DFT results

crystal  symmetry  case  method  remark  result  observed
Fe6SnGe2Si3  P3m1  +3.6% [0001] uniaxial strain, lateral dimensions fixed  PBEsol  doubtful  E(ε) − E(0) 12.59 meV atom⁻¹  -
ordered Sc0.75In0.25N  P4/mmm  -  PET-OMat-S (machine-learned potential)  -  ΔH_f -1.38 eV atom⁻¹  -
Fe4Co5Ni  P4/mmm  uniaxial strain ∥ [100]: +1.5%  r2SCAN  -  c lattice constant 14.00 Å; density ρ 8.473 g/cc; average nearest-neighbor distance 2.436 Å; shortest Co–neighbor distance in the first coordination shell 2.418 Å; largest Co–ligand distance in the first coordination shell 2.871 Å; average lateral strain -0.500 %  -
SrAl2TiO6  I-42m  -  LAK  doubtful: it includes the strain energy of another functional's geometry  ΔH_f -3.10 eV atom⁻¹  -
AgCu2In  F-43m  -  PET-OMat-S (machine-learned potential)  -  lowest ω_opt(Γ) (< 0 if imaginary) 104.2 cm^-1  -
Sr2HfTiO6  P4/mmm  uniaxial strain ∥ [100]: +1%  PBEsol  -  volume 12.9 Å3/atom  -
rock-salt BaTe  Fm-3m  -  PBE  -  volume 44.1 Å3/atom  volume = 42.62 Å³/atom (diffraction)
rock-salt LiCl  Fm-3m  external pressure of 12 GPa  mBJ  doubtful  hole eff. mass (directional harmonic avg.) 1.157 m_0  -
LaNi4B  P6/mmm  -  PBE  -  maximum spin magnetic moment on a single atom 0.000 μB  -
AlB3P4  Imm2  -  PET-OMat-S+D3(BJ) (machine-learned potential)  -  volume 17.5 Å3/atom  -
Bi2FeAlO6  R3  -  r2SCAN  not the ground state  maximum spin magnetic moment on a single atom 4.100 μB  -
MgPb3O4  I4mm  under biaxial strain of +2.25% in the (001) plane  rev-vdW-DF2  doubtful  hole eff. mass (directional harmonic avg.) 2.397 m_0  -
HfW2TiO8  P2/m  -  PBEsol  -  volume 11.3 Å3/atom  -
Fe2Pt3Ni3  Pmmm  -  EAM (force field)  -  lowest ω_opt(Γ) (< 0 if imaginary) 90.64 cm^-1  -
211 MAX phase V2AlC  -  -  r2SCAN  -  near-Fermi-level density of states (DOS, window half-width ≈ 0.2 eV) 0.545 states/eV per atom  -
Sc5InN6  P2/m  -  HSE06  -  calculated energy band gap 1.56 eV  -
Ga2BAsSb2  I-4m2  -  PBEsol  -  calculated energy band gap 0.00 eV  -
MgZnGe2O6  R3  -  PBEsol  -  volume 9.9 Å3/atom  -
Co3Cu2  Immm  uniaxial strain ∥ [100]: +1.6%  MACE-MPA-0 (machine-learned potential)  -  E(ε) − E(0) 1.728 meV atom⁻¹; uniaxial stress (+ tensile, − compressive) 2.962 GPa  -
GaAlNSb  Pmm2  -  revPBE  -  near-Fermi-level density of states (DOS, window half-width ≈ 0.2 eV) 0.313 states/eV per atom; average v_F 7.515 10⁵ m/s  -
VSnS4  P-3m1  uniaxial strain ∥ [1-100]: +2%  PBE+D3(BJ)  -  average lateral strain -0.596 %  -
half-Heusler MgNiBi  F-43m  external pressure of 2 GPa  r2SCAN  -  volume 19.4 Å3/atom  -
TiSi3O8  Cmmm  -  PW91  -  calculated minimum direct band gap 1.808 eV  -
VZn2Al  P4/mmm  -3% biaxial strain in the (100) plane, other dimensions held  PBEsol  -  near-Fermi-level density of states (DOS, window half-width ≈ 0.2 eV) 0.309 states/eV per atom; average v_F 4.655 10⁵ m/s; E(ε) − E(0) 29.20 meV atom⁻¹; ⟨σ_∥⟩ (tension positive) -11.42 GPa  -
Co2AgCu  P2/m  -  PBEsol  -  length of lattice vector a 4.387 Å; b-axis lattice constant 2.591 Å; c lattice constant 4.555 Å; density ρ 9.756 g/cc; average nearest-neighbor distance 2.547 Å; β angle of the conventional unit cell 108.0 deg  -
hexagonal BaI2  -  -  HSE06@PBE  -  calculated energy band gap 3.82 eV  -
L12 AuCu3  -  uniaxial strain ∥ [001]: +3%  r2SCAN  without LO-TO splitting  highest phonon wavenumber at q = 0 (without LO–TO splitting) 220 cm^-1  -
ordered Sn0.2Si0.8  Cm  under biaxial strain of +1% in the (010) plane  GFN1-xTB (tight binding)  -  volume 23.9 Å3/atom  -
GeSiN2O  P21  -  LDA  -  volume 12.7 Å3/atom  -
2H-WSe2  -  external pressure of 1.5 GPa  PBE+D3(BJ)  -  volume 19.3 Å3/atom  WSe2 (P63/mmc) at ambient pressure: volume = 20.26 Å³/atom (diffraction)
ZrTiTa2Si2  Amm2  at 6 GPa  r2SCAN  -  volume 16.3 Å3/atom  -
B2 ScRu  -  -  PBE  -  near-Fermi-level density of states (DOS, window half-width ≈ 0.2 eV) 0.937 states/eV per atom; average v_F 5.145 10⁵ m/s  -